orthorhombic ordered Hf0.75Zr0.25O2 (Amm2) by PBEsol -> atomic volume 10.9 Å³ per atom
trigonal Ti4Sn2CN (P-3m1) by PET-OMat-S (machine-learned potential) -> atomic volume 14.8 Å³ per atom
rhombohedral LaFeAl2O6 (R32) by PET-OMat-S (machine-learned potential) (remark: not the ground state) -> atomic volume 10.5 Å³ per atom
Mn6GaCuN2 (Fm-3m) by PET-OMat-S (machine-learned potential) -> atomic volume 10.8 Å³ per atom
monoclinic TaNb7C4N4 (C2), (001) plane strained biaxially by +0.8% by MACE-MPA-0 (machine-learned potential) -> atomic volume 11.4 Å³ per atom
Hf2VN3 (P2/m) by PBEsol -> atomic volume 10.6 Å³ per atom
tetragonal Ga2S2Te (I41md), under 1 GPa pressure by PET-OMat-S+D3(BJ) (machine-learned potential) -> atomic volume 24.2 Å³ per atom
monoclinic ordered Ga1.5Al0.5O3 (Cm) by GFN1-xTB (tight binding) -> atomic volume 11.1 Å³ per atom
orthorhombic Tl2InI3 (Cmmm), under 4.5 GPa pressure by LDA -> atomic volume 29.5 Å³ per atom
BaCaTi2O6 (I-42m), +3.6% biaxial strain in the (100) plane by PET-MAD-S 1.6 (machine-learned potential) -> atomic volume 12.7 Å³ per atom
Ba2TiSnO6 (Fm-3m), -2.4% biaxial strain in the (001) plane by PBEsol -> atomic volume 12.8 Å³ per atom
cubic Pb (Fm-3m) by PET-OMat-S (machine-learned potential) -> atomic volume 32.5 Å³ per atom [experiment: volume = 30.32 Å³/atom (diffraction)]
orthorhombic LaTiNO2 (Pmma) by PBE -> atomic volume 12.5 Å³ per atom
rhombohedral V2O3, non-spin-polarized by PBE+U -> atomic volume 9.9 Å³ per atom [experiment: V2O3 (R-3c): volume = 9.86 Å³/atom (diffraction)]
Al2InGaO6 (R3), at 6 GPa by PBEsol -> atomic volume 9.5 Å³ per atom
tetragonal Cu6TaNbTe8 (P-42m), (110) plane strained biaxially by +0.8% by PET-MAD-S 1.6 (machine-learned potential) -> atomic volume 26.7 Å³ per atom
orthorhombic ordered Sn0.5Si0.5O2 (Pmn21), (001) plane strained biaxially by +2.4% by PBE -> atomic volume 10.5 Å³ per atom
hexagonal NbMoS4 (P-6m2) by rVV10 -> atomic volume 19.3 Å³ per atom
NaScSTe (P21/m), Pm order with 56% unlike pairs by PET-OMAD-S (machine-learned potential) -> atomic volume 23.6 Å³ per atom
trigonal ordered In0.75Ga0.25Se (P3m1), (0001) plane strained biaxially by -3% by PET-OMat-S+D3(BJ) (machine-learned potential) -> atomic volume 27.0 Å³ per atom
monoclinic CdSnAl4O8 (C2/m) by SevenNet-l3i5 (machine-learned potential) -> atomic volume 11.5 Å³ per atom
Co2NiSi6 (P-3m1) by SevenNet-0 (machine-learned potential) -> atomic volume 13.0 Å³ per atom
hexagonal AlN (P-6m2) by LDA -> atomic volume 11.1 Å³ per atom [experiment: AlN (P63mc): volume = 10.43 Å³/atom (diffraction)]
Bi3SbSeTe5 (Cm), +2% biaxial strain in the (100) plane by PBE+D3 -> atomic volume 34.0 Å³ per atom
EuS (Fm-3m) by MACE-MPA-0 (machine-learned potential) -> atomic volume 25.1 Å³ per atom [experiment: volume = 26.58 Å³/atom (diffraction)]
rhombohedral Zr3Si3N8 (R3) by PBEsol -> atomic volume 11.7 Å³ per atom
15R-ZnS (R3m), +0.5% uniaxial strain along [1-100] by PBE -> atomic volume 20.2 Å³ per atom [experiment: unstrained ZnS (15-layer polytype, R3m): volume = 19.85 Å³/atom (diffraction)]
monoclinic ordered W0.25Mo0.75 (P2/m), ε_[001] = -1.2%, uniaxial by PBEsol -> atomic volume 15.4 Å³ per atom
tetragonal SnS2 (I4/m), ε_[001] = +0.75%, uniaxial by PBEsol -> atomic volume 26.6 Å³ per atom
zinc-blende GaAs (F-43m) by bond-order (force field) -> atomic volume 22.7 Å³ per atom [experiment: volume = 22.59 Å³/atom (diffraction)]
cubic PbSrTi2O6 (Fm-3m) by PBE+U -> atomic volume 12.4 Å³ per atom
hexagonal ZrSiC2 (P63mc) by PET-MAD-S 1.6 (machine-learned potential) -> atomic volume 13.5 Å³ per atom